Calculated properties

1. Hg2Zn3Se4Te (space group R3m): Stillinger-Weber (force field) mean atomic volume 25.9 Å³ per atom
2. O4Zn2Zr (space group Imma, No. 74): LDA mean atomic volume 11.4 Å³ per atom
3. LaGd2Pb9 (space group P-3m1): HSE06 mean atomic volume 29.3 Å³ per atom
4. Al3Pt2Ru2Ti (space group P4mm, No. 99): r2SCAN mean atomic volume 14.1 Å³ per atom
5. FeB-type HfSi (space group Pnma): SCAN+rVV10 mean atomic volume 16.6 Å³ per atom [expt.: volume 16.97 Å³/atom (diffraction)]
6. rhodium monophosphide (RhP) (space group P63/mmc, No. 194): HISS mean atomic volume 14.0 Å³ per atom
7. InNY2 (space group C2/m, No. 12): PBEsol mean atomic volume 20.5 Å³ per atom
8. CaPd2Ge2 (space group I4/mmm): HSE06 mean atomic volume 18.8 Å³ per atom